First-principles data

compound	space group	system	measured	theory	remark	result
rhombohedral GaB	No. 160	-	-	HISS	-	density of electronic states g(E) within roughly 0.2 eV on either side of the Fermi level 0.179 states/eV per atom; average Fermi velocity 14.34 10⁵ m/s
monoclinic LiScSSe	No. 9	-	-	PET-OMat-S (machine-learned potential)	-	ΔEf -1.52 eV/atom
cubic MgAu₂Al	No. 225	-	-	LDA	-	density of electronic states g(E) within roughly 0.2 eV on either side of the Fermi level 0.261 states/eV per atom; average Fermi velocity 13.07 10⁵ m/s
monoclinic SiO₂	No. 5	+1.5% uniaxial strain along [100], other dimensions held	unstrained SiO2 (P42/mnm): highest zone-centre phonon 966.2 cm⁻¹ (Raman)	r2SCAN	without LO-TO splitting	ω_max(Γ) 1196 cm⁻¹